gray As (space group No. 166)
functional: LAK, Reuss's bound, as under hydrostatic pressure
remark: it relaxed far from the starting structure
bulk modulus B0: 12 GPa
experiment: bulk modulus = 63.1 GPa (298 K)

trippkeite CuAs₂O₄
functional: optB88-vdW, Reuss's bound, as under hydrostatic pressure
bulk modulus B0: 31 GPa

rutile GeO₂
functional: vdW-DF2
ΔHf: -1.61 eV per atom
experiment: formation enthalpy = -580.1 kJ/mol (298.15 K)

gamma AlTi
functional: B3LYP
Ti spin moment: 0.98 Bohr magnetons

Cr₂Ca₃Si₃O₁₂ (space group No. 230)
functional: HSE06 hybrid DFT
Cr spin moment: 2.47 Bohr magnetons

fcc Rh
functional: PBE+D3
a-axis length: 3.793 Å
experiment: a = 3.796 Å (fcc, 293 K)

monoclinic NiP₂
functional: OFR2
V/N: 14.5 Å³ per atom
experiment: volume = 14.59 Å³/atom (diffraction)

wolframite-type MoMgO₄
functional: BLYP
V/N: 11.5 Å³ per atom
experiment: MoMgO4 (C2/m): volume = 13.23 Å³/atom (293 K, diffraction)